Computed values

formula	symmetry	system	experiment	theory	remark	result
wurtzite-stannite Ag2ZnSiS4	-	-	Ag2ZnSiS4 (monoclinic, Pc): density = 4.366 g/cm³ (calculated from X-ray cell)	r2SCAN	-	lattice parameter a 7.323 Å; b-axis lattice constant 7.044 Å; cell parameter along the c axis 6.444 Å; crystal density 4.371 g/cm³; average nearest-neighbour interatomic distance 2.254 Å; average distance from S to its 4 nearest neighbors 2.400 Å
Ge5S3Te2	C2/m	-	-	PBEsol	-	cell volume per atom 21.7 Å^3/atom
ScTiSnN	P-6m2	-	-	rSCAN	-	near-Fermi-level density of states (DOS, window half-width ≈ 0.2 eV) 0.480 states/eV per atom
Ba2SrSc	P4mm	-	-	rev-vdW-DF2	-	formation energy from the elements 0.21 eV per atom
TiB	Pnma	-	-	BEEF-vdW	-	near-Fermi-level density of states (DOS, window half-width ≈ 0.2 eV) 0.513 states/eV per atom
AlAsO4	P3121	biaxially strained by +0.75% in the (0001) plane	-	DD-RSH-CAM	-	calculated Eg^dir 9.492 eV
V2Ru	P-3m1	on the lattice of Ta2Ru	-	PBEsol	-	near-Fermi-level density of states (DOS, window half-width ≈ 0.2 eV) 0.796 states/eV per atom; ħω_p (directional average) 3.784 eV; in-plane Drude plasma frequency 3.659 eV; intraband plasma frequency ωp (E ∥ c) 4.021 eV; orientationally averaged ρλ figure of merit 14.04 10⁻¹⁶ Ω m²; basal-plane ρλ 14.84 10⁻¹⁶ Ω m²
CdSnO3	R3c	-	CdSnO3 (Pnma): optical gap = 3.0 eV (at an unstated temperature)	DD-r²SCANH	-	calculated band gap Eg 3.41 eV
CaPtAsN	P4/nmm	-	-	PBEsol	-	cell volume per atom 16.7 Å^3/atom
orthorhombic perovskite YInO3	-	biaxially strained by +3% in the (001) plane	-	HSE06	-	first-shell In bond distance (max.) 2.270 Å; out-of-plane strain ε⊥ for the (001) orientation -2.672 %
CuAg	Fd-3m	-	-	PET-OMAD-S (machine-learned potential)	-	isotropic shear modulus μ (Hill approximation) 40.54 GPa; Young's modulus (Voigt–Reuss–Hill average) 110.3 GPa; C11 160.6 GPa; C12 118.0 GPa; C44 62.22 GPa; Poisson's ratio (Voigt–Reuss–Hill average) 0.361
Mg3IrGa3Ge2	P-62m	-	-	PBEsol	-	bulk modulus K 81 GPa
SrPtZn2Ga	Imm2	-	-	HSE06	-	bulk modulus K 63 GPa
Zn3S2Se	R3m	-	-	PBEsol	-	calculated Eg^dir 1.552 eV
LuAgSSe	R-3m	-	-	RS-DDH	-	calculated Eg^dir 2.375 eV
PdPtS2	Pmmm	-	-	HSEsol	-	calculated Eg^dir 1.098 eV
PtRh2Al4	Cmmm	-	-	PET-OMat-S (machine-learned potential)	-	cell volume per atom 15.2 Å^3/atom
Lu2ScSn3O6	C2/m	-	-	r2SCAN	without LO-TO splitting	highest phonon wavenumber at q = 0 (without LO–TO splitting) 577 cm^-1
Sr3VAsO8	R3m	-	-	HISS	-	calculated Eg^dir 6.680 eV
MgCdPb4S2Se4	Cm	-	-	PBEsol	-	formation energy from the elements -0.63 eV per atom
Fr2MnI6	Fm-3m	-	-	PBEsol+U	-	maximum atom-resolved spin moment 4.122 μ_B
NbO	Pm-3m	P = 5 GPa	NbO (Pm-3m) at ambient pressure: volume = 12.44 Å³/atom (diffraction)	BEEF-vdW	-	cell volume per atom 12.5 Å^3/atom
AlN	F-43m	-	AlN (F-43m): highest zone-centre phonon = 646 cm⁻¹ (film, infrared spectroscopic ellipsometry)	PBEsol	without LO-TO splitting	highest phonon wavenumber at q = 0 (without LO–TO splitting) 648 cm^-1
HfZrN2O	I4mm	-	-	PBEsol	-	lowest zone-centre optic mode frequency (negative when imaginary) 168.8 cm^-1; average high-frequency dielectric constant 5.703; mean κ_lat (T = 300 K) 21.71 W/(m K); isotopically pure lattice thermal conductivity κ_pure at 300 K, averaged over x, y and z 21.85 W/(m K); isotropically averaged refractive index n(λ → ∞) 2.388
ZrNb4	C2/m	-	-	WC	-	calculated band gap Eg 0.00 eV
6H-SiC	-	+2.4% biaxial strain in (0001), no Poisson relaxation	-	r2SCAN	-	average nearest-neighbour interatomic distance 1.899 Å; smallest first-neighbour distance of carbon 1.896 Å; first-shell C bond distance (max.) 1.923 Å
Ni2CuAl	P4/mmm	-	-	MACE-MPA-0 (machine-learned potential)	-	isotropic shear modulus μ (Hill approximation) 83.69 GPa; Young's modulus (Voigt–Reuss–Hill average) 215.8 GPa; C11 245.7 GPa; C12 103.7 GPa; C13 152.3 GPa; C33 232.7 GPa
Ta2Si	P-3m1	-	-	r2SCAN	-	cell volume per atom 17.5 Å^3/atom
BaCu2Si	R-3m	-	-	LDA	-	cell volume per atom 20.0 Å^3/atom
Sr5Mg	P-6m2	-	-	r2SCAN	-	calculated band gap Eg 0.00 eV
V3IrPt2	C2/m	-	-	OFR2	-	formation energy from the elements -0.59 eV per atom
K2PBr5	I4mm	keeping the K2PCl5 lattice	-	DD-RSH-CAM	-	calculated band gap Eg 3.78 eV